Simulation summary

According to PBEsol, Ga2AlAsSb2 (P3m1, trigonal) has a stiffness matrix element C44 of 28.56 GPa, a Poisson's ratio (Voigt–Reuss–Hill average) of 0.271, an empirically predicted hardness H_V of 4.680 GPa, a longitudinal wave speed c_L in a polycrystal of 4.441 km/s, a polycrystalline shear wave velocity of 2.491 km/s and a Debye characteristic temperature from elastic data of 275.6 K.
At the Stillinger-Weber (force field) level, ordered Cd0.75Hg0.25Se0.125S0.125Te0.75 (R3m, rhombohedral) shows a stiffness matrix element C44 of 18.74 GPa, an ω_max(Γ) of the simulation cell of 327.6 cm-1, a Cd3HgSeTe3–Cd3HgSTe3 mixing energy (R3m endmembers as reference) of 0.690 meV per atom, a Poisson's ratio (Voigt–Reuss–Hill average) of 0.303, a longitudinal wave speed c_L in a polycrystal of 3.398 km/s and a polycrystalline shear wave velocity of 1.805 km/s.
According to PET-MAD-S 1.6 (machine-learned potential), Sn3PbC2Ge2 (R3m, rhombohedral) has a stiffness matrix element C44 of 7.20 GPa and an ω_max(Γ) of the simulation cell of 607.9 cm-1.
According to MACE-MPA-0 (machine-learned potential), ordered Mg0.5Zn0.5GeO3 (R3, rhombohedral) has a stiffness matrix element C44 of 48.72 GPa, a Poisson's ratio (Voigt–Reuss–Hill average) of 0.302, a longitudinal wave speed c_L in a polycrystal of 6.896 km/s, a polycrystalline shear wave velocity of 3.675 km/s and a Debye characteristic temperature from elastic data of 563.5 K.
According to SevenNet-l3i5 (machine-learned potential), ordered Ga0.6Al0.4P0.2As0.8 (R3m, rhombohedral) has a stiffness matrix element C44 of 28.12 GPa, a Poisson's ratio (Voigt–Reuss–Hill average) of 0.290 and an empirically predicted hardness H_V of 4.819 GPa.
At the MACE-MPA-0 (machine-learned potential) level, Y3Sc4N7 (R3m, rhombohedral) shows a stiffness matrix element C44 of 142.5 GPa and a Poisson's ratio (Voigt–Reuss–Hill average) of 0.192.
At the r2SCAN+D3(BJ) level, As3P (R-3m) shows a stiffness matrix element C44 of 46.31 GPa, a mixing energy relative to As and P in the R-3m structure of 26.14 meV per atom, a Poisson's ratio (Voigt–Reuss–Hill average) of 0.218, a longitudinal wave speed c_L in a polycrystal of 4.077 km/s, a polycrystalline shear wave velocity of 2.449 km/s and a Debye characteristic temperature from elastic data of 294.7 K.
At the PBEsol level, GaScO3 (R-3) shows a stiffness matrix element C44 of 84.42 GPa, a Poisson's ratio (Voigt–Reuss–Hill average) of 0.320, a longitudinal wave speed c_L in a polycrystal of 7.806 km/s, a polycrystalline shear wave velocity of 4.013 km/s and a Debye characteristic temperature from elastic data of 609.2 K.
According to MACE-MPA-0+D3(BJ) (machine-learned potential), ordered HfGe0.5Si0.5O4 (I-4, tetragonal) has a stiffness matrix element C44 of 82.91 GPa, an ω_max(Γ) of the simulation cell of 820.4 cm-1, a Poisson's ratio (Voigt–Reuss–Hill average) of 0.310, a longitudinal wave speed c_L in a polycrystal of 6.781 km/s, a polycrystalline shear wave velocity of 3.561 km/s and a Debye characteristic temperature from elastic data of 548.5 K.
According to MACE-MPA-0+D3(BJ) (machine-learned potential), Zr2SnGeO8 (I-42m) has a stiffness matrix element C44 of 47.59 GPa, an ω_max(Γ) of the simulation cell of 712.9 cm-1, a Poisson's ratio (Voigt–Reuss–Hill average) of 0.347, a longitudinal wave speed c_L in a polycrystal of 7.083 km/s, a polycrystalline shear wave velocity of 3.426 km/s and a Debye characteristic temperature from elastic data of 514.1 K.
At the PET-MAD-S 1.6 (machine-learned potential) level, ordered InP0.5Sb0.5 (P-4m2, tetragonal) shows a stiffness matrix element C44 of 32.39 GPa, a Poisson's ratio (Voigt–Reuss–Hill average) of 0.299 and an empirically predicted hardness H_V of 3.678 GPa.
According to PET-MAD-S 1.6 (machine-learned potential), In2GaP2Sb (P3m1, trigonal) has a stiffness matrix element C44 of 26.41 GPa, a Poisson's ratio (Voigt–Reuss–Hill average) of 0.291, an empirically predicted hardness H_V of 4.110 GPa, a longitudinal wave speed c_L in a polycrystal of 4.299 km/s, a polycrystalline shear wave velocity of 2.334 km/s and a Debye characteristic temperature from elastic data of 259.2 K.
According to PET-OMAD-S (machine-learned potential), ordered Sn0.5Ge0.25Si0.25 (P3m1, trigonal) has a stiffness matrix element C44 of 21.09 GPa, a Poisson's ratio (Voigt–Reuss–Hill average) of 0.299 and an empirically predicted hardness H_V of 3.683 GPa.
At the MACE-MPA-0 (machine-learned potential) level, ordered Si1.5Ge0.5C (I-4m2, tetragonal) shows a stiffness matrix element C44 of 69.60 GPa.
According to SevenNet-l3i5 (machine-learned potential), ordered Ta0.5Nb0.5C (P-6m2, hexagonal) has a stiffness matrix element C44 of 110.4 GPa.
In experiments on CuInTe2 (I-42d), the Poisson's ratio is 0.313, the longitudinal speed of sound is 3.52 km/s (at room temperature, by ultrasonic pulse-echo, on a polycrystal), the transverse speed of sound is 1.853 km/s (polycrystal, 295 K, ultrasonic pulse-echo) and the Debye temperature is 195 K (chalcopyrite). At the PBEsol level, chalcopyrite copper indium telluride shows a stiffness matrix element C44 of 28.22 GPa, a Poisson's ratio (Voigt–Reuss–Hill average) of 0.320, a longitudinal wave speed c_L in a polycrystal of 3.583 km/s, a polycrystalline shear wave velocity of 1.844 km/s and a Debye characteristic temperature from elastic data of 198.8 K.
At the MACE-MPA-0 (machine-learned potential) level, InAlCO (P3m1, trigonal) shows a stiffness matrix element C44 of 37.16 GPa.
At the PET-MAD-S 1.6 (machine-learned potential) level, HgZn2SeTe2 (P3m1, trigonal) shows a stiffness matrix element C44 of 18.20 GPa, a Poisson's ratio (Voigt–Reuss–Hill average) of 0.311, a longitudinal wave speed c_L in a polycrystal of 3.380 km/s, a polycrystalline shear wave velocity of 1.770 km/s and a Debye characteristic temperature from elastic data of 192.3 K.
According to PBEsol, chalcopyrite magnesium silicon arsenide has a stiffness matrix element C44 of 41.13 GPa, a Poisson's ratio (Voigt–Reuss–Hill average) of 0.310, a longitudinal wave speed c_L in a polycrystal of 5.223 km/s, a polycrystalline shear wave velocity of 2.739 km/s and a Debye characteristic temperature from elastic data of 319.3 K.
According to PET-OMat-S (machine-learned potential), CoAg2Sn2 (P-6m2, hexagonal) has a stiffness matrix element C44 of 36.93 GPa, a Poisson's ratio (Voigt–Reuss–Hill average) of 0.314, a longitudinal wave speed c_L in a polycrystal of 4.028 km/s, a polycrystalline shear wave velocity of 2.099 km/s and a Debye characteristic temperature from elastic data of 260.6 K.
According to PET-OMat-S (machine-learned potential), Co4CuAg3 (P-6m2, hexagonal) has a stiffness matrix element C44 of 35.67 GPa, an ω_max(Γ) of the simulation cell of 270.4 cm-1 and a CoAg–CoCu mixing energy (P-6m2 endmembers as reference) of 24.40 meV per atom.
According to SevenNet-l3i5 (machine-learned potential), W2MoN3 (P-6m2) has a stiffness matrix element C44 of 69.75 GPa, a Poisson's ratio (Voigt–Reuss–Hill average) of 0.380, a longitudinal wave speed c_L in a polycrystal of 6.146 km/s, a polycrystalline shear wave velocity of 2.708 km/s and a Debye characteristic temperature from elastic data of 417.0 K.
At the SevenNet-l3i5 (machine-learned potential) level, ordered W0.5Mo0.5Ru3 (P-6m2, hexagonal) shows a stiffness matrix element C44 of 66.46 GPa and a Poisson's ratio (Voigt–Reuss–Hill average) of 0.385.
According to PET-OMat-S (machine-learned potential), TaWCo4 (P-6m2, hexagonal) has a stiffness matrix element C44 of 79.61 GPa and a Poisson's ratio (Voigt–Reuss–Hill average) of 0.300.
According to MACE-MPA-0+D3(BJ) (machine-learned potential), ordered Mg0.2Cd0.8Se0.6Te0.4 (R3m, rhombohedral) has a stiffness matrix element C44 of 10.11 GPa, a Poisson's ratio (Voigt–Reuss–Hill average) of 0.368, a longitudinal wave speed c_L in a polycrystal of 3.341 km/s, a polycrystalline shear wave velocity of 1.527 km/s and a Debye characteristic temperature from elastic data of 163.4 K.
According to PET-OMAD-S (machine-learned potential), ordered In0.5Ga0.5Sb (P3m1, trigonal) has a stiffness matrix element C44 of 18.91 GPa, a Poisson's ratio (Voigt–Reuss–Hill average) of 0.290, a longitudinal wave speed c_L in a polycrystal of 3.577 km/s, a polycrystalline shear wave velocity of 1.945 km/s and a Debye characteristic temperature from elastic data of 204.5 K.
According to PET-OMat-S (machine-learned potential), YScAlN3 (P3m1) has a stiffness matrix element C44 of 109.3 GPa.
According to PBE, RuRhAl2 (P4/mmm, tetragonal) has a stiffness matrix element C44 of 117.7 GPa and a Poisson's ratio (Voigt–Reuss–Hill average) of 0.260.
According to MACE-MPA-0 (machine-learned potential), In3AlO6 (R3) has a stiffness matrix element C44 of 71.91 GPa, a Poisson's ratio (Voigt–Reuss–Hill average) of 0.301, a longitudinal wave speed c_L in a polycrystal of 6.383 km/s, a polycrystalline shear wave velocity of 3.403 km/s and a Debye characteristic temperature from elastic data of 495.8 K.
At the PET-OMat-S (machine-learned potential) level, TiTaSi2 (R-3m) shows a stiffness matrix element C44 of 89.37 GPa.
According to MACE-MPA-0+D3(BJ) (machine-learned potential), Sn3S4Se2 (P-3m1, trigonal) has a stiffness matrix element C44 of 10.59 GPa.
At the PET-OMAD-S (machine-learned potential) level, Ti3Ta2Nb3C4 (P3m1, trigonal) shows a stiffness matrix element C44 of 55.68 GPa and a Poisson's ratio (Voigt–Reuss–Hill average) of 0.299.